Calculated properties

Task: estimate the mTASK result for a neutral Cd-on-Zn antisite in Mg3Cd3Zn2O8 (C2/m) (32-atom cell).
Answer: computed widest gap near the Fermi level 2.420 eV and computed gap between filled and empty levels 2.420 eV

Q: What does HSE06 give for TiPdSi (Pnma, #62) (remark: doubtful: it includes the strain energy of another functional's geometry)?
A: The formation energy is -0.96 eV per atom.

Q: What does LDA give for Ni substituting for Si in HfWSi (Pnma) (1 in 8)?
A: The density of states within about 0.4 eV of the Fermi level is 0.401 states/eV per atom.

Task: estimate the r2SCAN result for Cs2AgNbSe4 (Fddd, #70).
Answer: lattice constant a 6.138 Å, lattice constant b 14.73 Å and lattice constant c 25.60 Å
In the lab, it shows a = 6.11 Å (on the paper's own axes).

Task: estimate the PET-OMAD-S (machine-learned potential) result for Ta3Al2 (P4/mbm, #127).
Answer: elastic constant C44 124.5 GPa, Poisson's ratio (Hill average) 0.254, longitudinal speed of sound in a polycrystal 5.031 km/s, transverse speed of sound in a polycrystal 2.890 km/s and elastic Debye temperature 374.9 K

Task: estimate the r2SCAN result for a (1 0 0) slab of Na3VBr6 (C2, #5) (10.1 Å film).
Answer: largest spin moment on one atom 2.017 μB

Task: estimate the r2SCAN result for the (11-20) surface of SrCa2Zn2Si2 (R-3m) (10.4 Å film).
Answer: work function 3.30 eV

Q: What does PBEsol give for a neutral missing Ta atom (VTa) (12-fold site) in Ta5Sb4 (I4/m, #87) (27-atom cell, Sb-rich)?
A: The formation energy is 3.22 eV.

Task: estimate the PET-OMat-S (machine-learned potential) result for a Pt-for-Co substitution (PtCo) in SrCoRuGe2 (I-4m2, #119) (1 in 5).
Answer: substitution energy -1.17 eV

Task: estimate the HSE06 result for a (11-20) slab of Ta2Nb2CN3 (P-3m1, #164) (7.7 Å film).
Answer: density of states within about 0.2 eV of the Fermi level 0.340 states/eV per atom

Task: estimate the PBEsol result for a Ba-for-Sr substitution (BaSr) in Sr2CaInN (P4/mmm, #123) (1 in 12).
Answer: substitution energy 0.30 eV

Task: estimate the rVV10 result for a Ca-for-Sb substitution (CaSb) (3-fold site) in stibnite diantimony trisulfide (1 in 16).
Answer: substitution energy -2.97 eV

Task: estimate the PBEsol result for LaCu4In (Cmmm, #65).
Answer: volume 17.0 Å³ per atom

Task: estimate the r2SCAN+SOC result for TiAu8 (I4/mmm, #139).
Answer: density of states within about 0.4 eV of the Fermi level 0.645 states/eV per atom

Q: What does PBEsol give for a Si-for-Nb substitution (SiNb) in niobium(II) sulfide (NbS) (P3m1, #156) (1 in 18)?
A: The density of states within about 0.4 eV of the Fermi level is 0.575 states/eV per atom.

Q: What does PET-OMat-S (machine-learned potential) give for Y2SSe2 (Immm) (remark: without LO-TO splitting)?
A: The highest zone-center phonon is 255 cm⁻¹.